DFT results

When NiAs-type PdTe is calculated with DFT (PBEsol) (remark: without LO-TO splitting), the ω_max(Γ) is 186 cm^-1.

When MoTi₂CN₂ (I4mm) is calculated with DFT (PBEsol) (remark: without LO-TO splitting), the ω_max(Γ) is 697 cm^-1.

When GaAl₂P₂As (I-4m2) is calculated with PET-MAD-S 1.6 (machine-learned potential) (remark: without LO-TO splitting), the ω_max(Γ) is 444 cm^-1.

We ran PET-MAD-S 1.6 (machine-learned potential) on YPS4 (I-4) (on the lattice of InPS4) (remark: without LO-TO splitting) and found that its ω_max(Γ) is 556 cm^-1.

When Ga₂Cd₂Sr (I4/mmm) is calculated with DFT (PBEsol) (remark: without LO-TO splitting), the ω_max(Γ) is 215 cm^-1.

We ran DFT (r2SCAN) on Mo₂WRu (Fm-3m) (remark: without LO-TO splitting) and found that its ω_max(Γ) is 178 cm^-1.

We ran DFT (PBEsol) on Ni₂CaP₂ (I4/mmm) (remark: without LO-TO splitting) and found that its ω_max(Γ) is 380 cm^-1.

We ran rVV10 on D022 Al₃Ti (I4/mmm) (P = 9 GPa) (remark: without LO-TO splitting) and found that its ω_max(Γ) is 388 cm^-1.

When PbCl₂ (Fm-3m) is calculated with DFT (PBEsol) (remark: without LO-TO splitting), the ω_max(Γ) is 178 cm^-1.

We ran DFT (PBEsol) on CsCl-type HgLi (remark: without LO-TO splitting) and found that its ω_max(Γ) is 277 cm^-1.

When AsAlNP (Pmm2) is calculated with PET-MAD-S 1.6 (machine-learned potential) (remark: without LO-TO splitting), the ω_max(Γ) is 711 cm^-1.

When YLiS₂ (R-3m) is calculated with DFT (PBEsol) (remark: without LO-TO splitting), the ω_max(Γ) is 309 cm^-1.

When HfSiC₂ (R3m) is calculated with MACE-MPA-0 (machine-learned potential) (remark: without LO-TO splitting), the ω_max(Γ) is 633 cm^-1.

We ran PET-MAD-S 1.6 (machine-learned potential) on fluorite-type CoSi2 (Fm-3m) (+2% uniaxial strain along [110]) (remark: without LO-TO splitting) and found that its ω_max(Γ) is 322 cm^-1.

When Ca₃BN₃ (P4/mmm) (under biaxial strain of -2.4% in the (001) plane) is calculated with DFT (PBEsol) (remark: without LO-TO splitting), the ω_max(Γ) is 1715 cm^-1.

When CsCl-type AlRh is calculated with DFT-LDA (remark: without LO-TO splitting), the ω_max(Γ) is 295 cm^-1.

We ran PET-MAD-S 1.6 (machine-learned potential) on CsCl-type RuZr (under biaxial strain of +3% in the (001) plane) (remark: without LO-TO splitting) and found that its ω_max(Γ) is 152 cm^-1.

We ran DFT (PBE) on gamma-AlTi (P = 6 GPa) (remark: without LO-TO splitting) and found that its ω_max(Γ) is 329 cm^-1.

We ran DFT (PBEsol) on W2GeSi3 (P4mm) (remark: without LO-TO splitting) and found that its ω_max(Γ) is 438 cm^-1.

When AlInN₂ (P3m1) is calculated with DFT (PBEsol) (remark: without LO-TO splitting), the ω_max(Γ) is 707 cm^-1.

When AlB2-type NbB₂ (P6/mmm) (under uniaxial strain of +1% in the [0001] direction) is calculated with MACE-MPA-0 (machine-learned potential) (remark: without LO-TO splitting), the ω_max(Γ) is 768 cm^-1.

We ran DFT (PBEsol) on tetragonal GeO₂ (remark: without LO-TO splitting) and found that its ω_max(Γ) is 817 cm^-1. In the lab, GeO2 (P42/mnm) shows a highest zone-centre phonon of 870 cm⁻¹ (rutile, B2g Raman).

When rock-salt NaCl (Fm-3m) (under biaxial strain of +0.75% in the (001) plane) is calculated with DFT (r2SCAN) (remark: without LO-TO splitting), the ω_max(Γ) is 187 cm^-1. Measurements on NaCl (Fm-3m) find a highest zone-centre phonon of 164 cm⁻¹ (film, far-infrared transmission).

We ran PET-OMAD-S (machine-learned potential) on Cd₂STe (P-4m2) (remark: without LO-TO splitting) and found that its ω_max(Γ) is 236 cm^-1.